{"formula": "Fe2Si", "sg": "P-3m1", "xc": "DFT-PBEsol", "net magnetic moment μ [Bohr magnetons per atom]": 0.7}
{"formula": "Ni2SbPS6", "sg": "P31m, #157", "xc": "DFT-HSE06", "net magnetic moment μ [Bohr magnetons per atom]": 0.2}
{"formula": "(10-11)-oriented PtNi2 surface", "sg": "P-3m1, #164", "case": "t_film = 6.4 Å", "xc": "DFT-PBEsol", "net magnetic moment μ [Bohr magnetons per atom]": 0.6}
{"formula": "HfVO4", "sg": "P21", "case": "(001) surface, 14.9 Å film", "xc": "DFT (LDA)", "net magnetic moment μ [Bohr magnetons per atom]": 0.2}
{"formula": "α-iron", "xc": "revPBE", "net magnetic moment μ [Bohr magnetons per atom]": 2.1, "expt.": "saturation moment per atom 2.2 μB (bcc, 0 K)"}
{"formula": "(111)-oriented gamma′-Co3Al surface", "case": "t_film = 6.1 Å", "xc": "DFT-PBEsol", "net magnetic moment μ [Bohr magnetons per atom]": 1.1}
{"formula": "MnCo3", "sg": "P4/mmm", "xc": "DFT-PBEsol", "net magnetic moment μ [Bohr magnetons per atom]": 2.0, "expt.": "Co0.75Mn0.25 (alloy, Fm-3m): saturation moment per atom 0.5 μB (magnetisation)"}
{"formula": "CrNbS2Se2", "sg": "P2/m, #10", "xc": "rev-vdW-DF2", "net magnetic moment μ [Bohr magnetons per atom]": 0.4}
{"formula": "(010)-oriented CdMnZnTe3 surface", "sg": "Imm2, #44", "case": "t_film = 6.6 Å", "xc": "PW91+U", "net magnetic moment μ [Bohr magnetons per atom]": 0.8}
{"formula": "CoNi2", "sg": "P-3m1, #164", "xc": "DFT-PBEsol", "net magnetic moment μ [Bohr magnetons per atom]": 1.0}
{"formula": "(100)-oriented Ba2Mn2OSe2F2 surface", "sg": "I4/mmm, #139", "case": "t_film = 8.5 Å", "xc": "DFT-PBEsol", "net magnetic moment μ [Bohr magnetons per atom]": 0.9}
{"formula": "(001)-oriented cobalt surface", "sg": "Fm-3m, #225", "case": "t_film = 15.6 Å", "xc": "DFT-PBEsol", "net magnetic moment μ [Bohr magnetons per atom]": 1.7}